parawollastonite-type cadmium metasilicate by rVV10 => enthalpy of formation -2.24 eV atom⁻¹; vs observed: formation enthalpy = -2.465 eV/atom (monoclinic, 298 K)
almandine (Fe3Al2Si3O12) by B3LYP => elastic stiffness c33 288 GPa, elastic stiffness c44 85.0 GPa, elastic stiffness c66 85.0 GPa; vs observed: C44 = 94.4 GPa (almandine garnet, single crystal, 293 K, natural garnet)
NbN (Fm-3m) by AM05 => enthalpy of formation -1.08 eV atom⁻¹; vs observed: NbN (phase not stated): formation enthalpy = -1.232 eV/atom (298 K)
Magnéli phase V5O9 by r2SCAN+U => magnetic moment per atom 0.50 μB per atom
carlinite (dithallium sulfide), on the r2SCAN+rVV10 structure by CAM-B3LYP => calculated minimum direct band gap 3.79 eV; vs observed: band gap = 1.12 eV (anti-CdI2-type superstructure, optical absorption)
rock-salt NaCl (Fm-3m) by HSE06+D3 => total (electronic + ionic) dielectric constant 5.2; vs observed: static permittivity = 5.9 (halite, at 1 MHz)
WB4 (tungsten tetraboride) (P63/mmc, no. 194) by SCAN => elastic stiffness c33 1020 GPa, elastic stiffness c44 158 GPa, elastic stiffness c66 226 GPa
orthorhombic BeSiN2 (Pna21) by BLYP => lattice parameter a 5.028 Å, b-axis lattice constant 5.809 Å, lattice constant c 4.732 Å; vs observed: a = 4.977, b = 5.747, c = 4.674 Å (diffraction, on the paper's own axes)